{"formula": "wurtzite BN", "case": "(101̄0) biaxial strain, ε = +2%", "xc": "PET-OMat-S (machine-learned potential)", "remark": "without LO-TO splitting", "top optical phonon [cm⁻¹]": 1085, "measured": "unstrained BN (hexagonal, AA' stacking, P63/mmc): highest zone-centre phonon 1367 cm⁻¹ (infrared spectroscopy)"}
{"formula": "NiSi", "sg": "Pmmn", "case": "-0.75% uniaxial strain along [100]", "xc": "r²SCAN", "remark": "without LO-TO splitting", "top optical phonon [cm⁻¹]": 420, "measured": "NiSi (Pnma): highest zone-centre phonon 398 cm⁻¹ (film, Raman scattering at room temperature)"}
{"formula": "hexagonal AlCu", "sg": "P6̄m2, hexagonal", "xc": "vdW-DF2", "remark": "without LO-TO splitting", "top optical phonon [cm⁻¹]": 281}
{"formula": "InGaPAs", "sg": "R3m", "case": "-1.2% biaxial strain in the (0001) plane", "xc": "GFN1-xTB (tight binding)", "remark": "without LO-TO splitting", "top optical phonon [cm⁻¹]": 321}
{"formula": "tetragonal NaLaTi₂O₆", "sg": "I4̄2m, tetragonal", "case": "(001) biaxial strain, ε = -2.4%", "xc": "PBEsol", "remark": "without LO-TO splitting", "top optical phonon [cm⁻¹]": 844}
{"formula": "orthorhombic ordered VSi₁.₅Ge₀.₅", "sg": "Amm2, orthorhombic", "xc": "PET-OMAD-S (machine-learned potential)", "remark": "without LO-TO splitting", "top optical phonon [cm⁻¹]": 383}
{"formula": "marcasite-type FeSe2", "sg": "Pnnm", "case": "+3% uniaxial strain along [001]", "xc": "PBEsol", "remark": "doubtful; without LO-TO splitting", "top optical phonon [cm⁻¹]": 319}
{"formula": "rock-salt TiN", "sg": "Fm-3m", "case": "+1.5% biaxial strain in the (001) plane", "xc": "MEAM (force field)", "remark": "without LO-TO splitting", "top optical phonon [cm⁻¹]": 509}
{"formula": "AgAl", "sg": "Pmmn", "case": "+2.4% biaxial strain in the (010) plane", "xc": "EAM (force field)", "remark": "doubtful: it relaxed to a cell whose proportions differ from the given one's by over 8%; without LO-TO splitting", "top optical phonon [cm⁻¹]": 253}
{"formula": "CdI2-type NiO₂", "case": "(0001) biaxial strain, ε = -1.5%", "xc": "PBE+D3(BJ)", "remark": "without LO-TO splitting", "top optical phonon [cm⁻¹]": 647}
{"formula": "Al3GaO6", "sg": "Cm", "case": "+4.5% biaxial strain in the (010) plane, other dimensions held", "xc": "r²SCAN", "remark": "without LO-TO splitting", "top optical phonon [cm⁻¹]": 744}
{"formula": "tetragonal SnZnTe₂", "sg": "P4mm, tetragonal", "xc": "rev-vdW-DF2", "remark": "without LO-TO splitting", "top optical phonon [cm⁻¹]": 162}
{"formula": "tetragonal CsMn₂P₂", "sg": "I4/mmm, tetragonal", "xc": "LDA", "remark": "doubtful: the run may have ended in a false, metastable or unconverged electronic or spin state; without LO-TO splitting", "top optical phonon [cm⁻¹]": 402}
{"formula": "cubic ZrO₂", "sg": "Fm3̄m, cubic", "xc": "SevenNet-l3i5 (machine-learned potential)", "remark": "without LO-TO splitting", "top optical phonon [cm⁻¹]": 547, "measured": "ZrO2 (monoclinic, P21/c): highest zone-centre phonon 753 cm⁻¹ (powder, Raman spectroscopy)"}
{"formula": "Ge5Si", "sg": "P3m1", "case": "+2.25% biaxial strain in the (11-20) plane", "xc": "GFN1-xTB (tight binding)", "remark": "without LO-TO splitting", "top optical phonon [cm⁻¹]": 304}
{"formula": "LaFeSi", "sg": "P4/nmm", "case": "-4.5% uniaxial strain along [001]", "xc": "vdW-DF-cx", "remark": "without LO-TO splitting", "top optical phonon [cm⁻¹]": 380}